DFT results

Within r2SCAN+rVV10, Ga2Se2S [Imm2] is found to have a computed bandgap energy of 1.81 eV. Within r2SCAN, Hg3O2Cl2 [P21/c] is found to have a cell volume per atom of 19.8 A^3/atom. As measured, Hg3O2Cl2 (P21/c) has a volume of 19.60 Å³/atom (diffraction). Ba3SrAu4 [Im-3m] was studied in r2SCAN, where its bare Drude plasma energy equals 5.15 eV, its lowest bulk plasmon energy equals 2.71 eV, its energy width of the transparent range above the plasmon equals 0.00 eV, its plasmonic figure of merit −ε′/ε″ at 633 nm equals 0.46, its solar energy absorption of an opaque layer equals 45 % and its visible light transmission (VLT) through a 10 nm film equals 56 %. La3ScS6 [P21/m] was studied in r2SCAN+rVV10 shifted to the HSE06 gap, where its index of refraction at 589 nm for light polarized 42° from the c-axis equals 2.74, its index of refraction at 25° to the a-axis for a wavelength of 589 nm equals 2.76 and its n_b(589 nm) equals 2.76. Within r2SCAN, Li2AgNbS4 [Pmn21] is found to have a ΔE(VB1–VB2) of 0.00 eV. YVGe3 [P63/mmc] was studied in r2SCAN, where its imaginary part of the interband dielectric function at 0.5 eV equals 19, its imaginary part of the interband dielectric function at 0.75 eV equals 9.9, its imaginary part of the interband dielectric function at 1 eV equals 16, its imaginary part of the interband dielectric function at 1.25 eV equals 31, its imaginary part of the interband dielectric function at 1.5 eV equals 24 and its imaginary part of the interband dielectric function at 2 eV equals 30. Na3Sr2EuBiAs2 [Amm2] was studied in r2SCAN+rVV10, where its shortest Na–As distance equals 2.99 Å, its shortest Na–Bi distance equals 3.07 Å, its shortest Eu–As distance equals 3.29 Å and its shortest Sr–As distance equals 3.32 Å. Within r2SCAN+U shifted to the HSE06 gap, KFeIrO6 [C2] is found to have a static refractive index n(0) of 2.56, an ε_∞ of 6.55, a real refractive index (589 nm) of 2.84, a Δn(λ → ∞) of 0.617, an optical anisotropy Δn (589 nm) of 1.407 and an absorption threshold for vertical transitions at α = 1 μm⁻¹ of 1.77 eV.